First-principles data

Crystal & Symmetry & measured & Theory & Result \\
\hline
BaCdPF & #129 & - & r2SCAN shifted to the HSE06 gap & refractive index at 589 nm (across c) 3.01; refractive index at 589 nm (along c) 2.71 \\
BaAg$_2$GeSe$_2$S$_2$ & #5 & - & r2SCAN+rVV10 shifted to the HSE06 gap & refractive index at 589 nm (perpendicular to the bc plane) 2.60; refractive index at 589 nm (along b) 2.81; refractive index at 589 nm (along c) 2.82 \\
MgBeSn$_2$As$_4$ & #82 & - & r2SCAN+rVV10 shifted to the HSE06 gap & refractive index at 589 nm (across c) 3.94; refractive index at 589 nm (along c) 3.84 \\
Na$_2$AmAtO$_6$ & #148 & - & r2SCAN shifted to the HSE06 gap & refractive index at 589 nm (across c) 3.46; refractive index at 589 nm (along c) 4.06 \\
Mg$_2$ScCl$_6$ & #2 & - & r2SCAN+rVV10 shifted to the HSE06 gap & refractive index at 589 nm (along b) 0.01; refractive index at 589 nm (at 34° from a) 1.76; refractive index at 589 nm (at 44° from c) 1.82 \\
Pt$_2$SeS$_3$ & #12 & - & r2SCAN+rVV10 shifted to the HSE06 gap & refractive index at 589 nm (perpendicular to the bc plane) 3.94; refractive index at 589 nm (along c) 4.84; refractive index at 589 nm (along b) 4.90 \\
Na$_3$Pr(BO$_3$)$_2$ & #14 & - & r2SCAN shifted to the HSE06 gap & refractive index at 589 nm (at 61° from c) 1.65; refractive index at 589 nm (along b) 1.67; refractive index at 589 nm (at 29° from a) 1.67 \\
NaSi2O4(OH)·H2O & Fdd2 & refractive index = 1.507 (at 589 nm, middle principal value), refractive index = 1.523 (at 589 nm, greatest principal value) & r2SCAN shifted to the HSE06 gap & refractive index at 589 nm (along a) 1.49; refractive index at 589 nm (along b) 1.51; refractive index at 589 nm (along c) 1.52 \\
CuSnSeF & #129 & - & r2SCAN shifted to the HSE06 gap & refractive index at 589 nm (across c) 4.82; refractive index at 589 nm (along c) 3.30 \\
AgMnF4 & I41md & - & r2SCAN+U shifted to the HSE06 gap & refractive index at 589 nm (across c) 1.93; refractive index at 589 nm (along c) 1.89 \\
Ti$_2$WO$_6$ & #12 & - & r2SCAN+U shifted to the HSE06 gap & refractive index at 589 nm (at 4° from c) 2.23; refractive index at 589 nm (nearly perpendicular to the bc plane) 2.34; refractive index at 589 nm (along b) 2.56 \\
ZnInMoF$_6$ & #149 & - & r2SCAN+U shifted to the HSE06 gap & refractive index at 589 nm (across c) 1.72; refractive index at 589 nm (along c) 1.69 \\